DFT results

- Sc3Ti3W2Zn4 in I4/mmm: DFT-r2SCAN density 7.323 g/cm³, nearest-neighbor distance averaged over all atoms 2.767 Å, a 4.577 Å, cell parameter along the c axis 19.65 Å, mean bond length at the Ti site for 8-fold coordination 2.816 Å, mean bond length at the Sc site for 8-fold coordination 2.814 Å
- SrMn2As2 in P-3m1, on the lattice of SrMn2P2: DFT (LDA) electronic density of states near the Fermi level (within about 0.2 eV) 0.700 states/eV per atom, DOS spin polarization near EF 22.79 %, maximum site-projected spin moment 1.596 μB; vs experiment: unstrained SrMn2As2 (trigonal CaAl2Si2-type, P-3m1): ordered moment = 3.6 μB (for Mn, neutron diffraction)
- BaCu2O2 in I41/amd, at 9 GPa: DFT-HSE06 calculated Eg (direct) 2.770 eV
- HfN2Nb in P-3m1: optB88-vdW ΔEf -1.7 eV per atom